Computed values

formula; space group; case; functional; remark; result; experimental value
Pd2AgZn; P4/mmm; -; r2SCAN; -; "theoretical density 10.69 g/cm³; cohesive energy (E_coh) 3.52 eV/atom; total density of states (TDOS) at EF 0.23 per eV per atom"; -
EuCuO2; R-3m; -; r2SCAN; -; bulk modulus K 107 GPa; -
W₄CuGa₂; No. 139; -; r2SCAN; -; "theoretical density 14.80 g/cm³; formation energy with respect to competing phases 145 meV/atom; cohesive energy (E_coh) 5.83 eV/atom; total density of states (TDOS) at EF 0.50 per eV per atom"; -
TlCu₂PdO₄; No. 139; -; HSE06+D3; -; computed Eg 1.3 eV; -
Pd₃Bi; No. 63; -; r2SCAN; -; computed Eg 0.0 eV; -
NOCl₂; No. 2; -; r2SCAN+D3; -; computed Eg 2.0 eV; -
NaSr2OsO6; P21/c; -; HSE06; -; computed Eg 1.1 eV; -
NaGd₂F₇; No. 71; -; PBE; -; magnetization M 0.0 μB per atom; -
CaBeSi; No. 109; -; r2SCAN; -; volume 19 Å^3/atom; -
Zn2Pt3O8; R3m; -; r2SCAN; -; "G 47 GPa; Young's modulus of elasticity 119 GPa"; -
BaLa2S4; I-42d; -; HSE06; -; computed smallest direct band-gap energy Eg,dir 3.07 eV; -
Li₂CrO₄; No. 122; element: Li; r2SCAN+U; -; "mean binding energy of lithium atoms occupying interstitial voids 2.76 eV/atom; average lithium insertion voltage 2.76 V; volumetric strain ΔV/V0 due to filling with Li 6.7 %; number of Li atoms inserted per formula unit 1; energy above the convex hull of competing phases when fully loaded with lithium 21 meV/atom"; -
CsInBr4; I-4; -; r2SCAN; -; volume 39 Å^3/atom; -
matlockite-type BaClF; P4/nmm; -; HSE06; -; computed Eg 6.8 eV; -
CrSbO₄; No. 113; -; r2SCAN+U; -; computed smallest direct band-gap energy Eg,dir 2.34 eV; -
Ta2W6HgAs; P4/nmm; -; the learned potential PET-MAD, at its own relaxed structure and not DFT's; -; "volume from machine-learning force field relaxation without DFT refinement 18.12 Å^3/atom; ML-potential formation energy at its own relaxed geometry -0.078 eV/atom; distance to the convex hull for the structure optimised solely with a machine-learnt potential 78 meV/atom"; -
TiNi₂Be₃; No. 191; no spin; r2SCAN; -; "theoretical density 5.17 g/cm³; cohesive energy (E_coh) 4.64 eV/atom; total density of states (TDOS) at EF 0.712 per eV per atom"; -
LaSbBr₆; No. 143; -; r2SCAN; -; E_f -1.5 eV/atom; -
Cs3Fe2O3F3; Cm; -; r2SCAN+U; -; E_f -2.2 eV/atom; -
CrTiN2; Pmm2; -; PBE; -; E_f -1.0 eV/atom; -
LiGdPdPb₆; No. 160; -; r2SCAN; -; "maximum local magnetic moment 7.19 μB; saturation magnetisation μ_0M_s 0.00 T; abs((N_↑ − N_↓)/(N_↑ + N_↓)) at EF 0.0 %; magnetic energy difference ΔE = E_other − EFM (lowest-energy other order) -24 meV per magnetic atom"; -
TaW₂C₂; No. 63; -; r2SCAN; -; "theoretical density 16.23 g/cm³; formation energy with respect to competing phases 282 meV/atom; cohesive energy (E_coh) 7.89 eV/atom; total density of states (TDOS) at EF 0.38 per eV per atom"; -
Cs₂Rb₃Li₂F₇; No. 139; -; DD-r2SCANH with spin-orbit coupling; -; offset of the lowest direct gap above the band gap computed with DD-r²SCANH 0.30 eV; -
ZnMnS₂; No. 33; -; r2SCAN; -; magnetization M 0.0 μB per atom; -
AlSbO₃; No. 163; -; r2SCAN+rVV10; -; bulk modulus K 49 GPa; -
ZrPtSi; No. 62; -; the RPA on formation and cohesion (on PBEsol's orbitals); from hcp Zr; random-phase-approximation (RPA) formation energy -1.20 eV/atom; -
delta-AlO(OH); No. 31; -; r2SCAN+U; -; volume 7 Å^3/atom; volume 7.05 Å³/atom (diffraction)
Na₂WTcO₆; No. 11; element: Tc; PBEsol+U+V; -; "mean linear-response U 5.39 eV; metal–ligand Hubbard ⟨V⟩ (LR) 1.60 eV; d character of the VBM (PBEsol+U+V) 33 %"; -
NiZr₂S₄; No. 164; -; r2SCAN+rVV10; -; magnetization M 0.0 μB per atom; -
La₂FeReN₅; No. 124; -; r2SCAN; -; volume 13 Å^3/atom; -
CaTaN2; R-3m; -; PBE; -; "theoretical density 8.50 g/cm³; formation energy with respect to competing phases 9 meV/atom; cohesive energy (E_coh) 6.37 eV/atom; total density of states (TDOS) at EF 0.32 per eV per atom"; -
LaCo₃Ga₂; No. 191; -; r2SCAN; -; "maximum local magnetic moment 1.44 μB; saturation magnetisation μ_0M_s 0.00 T; abs((N_↑ − N_↓)/(N_↑ + N_↓)) at EF 0.0 %; magnetic energy difference ΔE = E_other − EFM (lowest-energy other order) -23 meV per magnetic atom"; -